Computed values

Q: What does r2SCAN+rVV10 give for an isolated sheet of rhombohedral bismuth triiodide (number of layers: 1)?
A: The electron affinity is 3.84 eV.

Q: What does r2SCAN meta-GGA give for the (100) surface of RuB2 [Pmmn] (5.7 Å film)?
A: The mean distance to the nearest neighbour is 1.852 Å, the distance between the film's outermost nuclei is 4.126 Å and the shortest distance between two atoms is 1.701 Å.

Task: estimate the PBE+D3(BJ) result for a neutral missing Ag atom (site 2 of 2) in trigonal LiAg [P3m1] (36 atoms per supercell).
Answer: density of states within about 0.4 eV of the Fermi level 0.345 states/eV per atom

In experiments on NbNi3 (Pmmn), the volume is 12.32 Å³/atom (diffraction).
Q: What does DFT (PBEsol) give for D0a NbNi3?
A: The volume is 11.9 Å³/atom.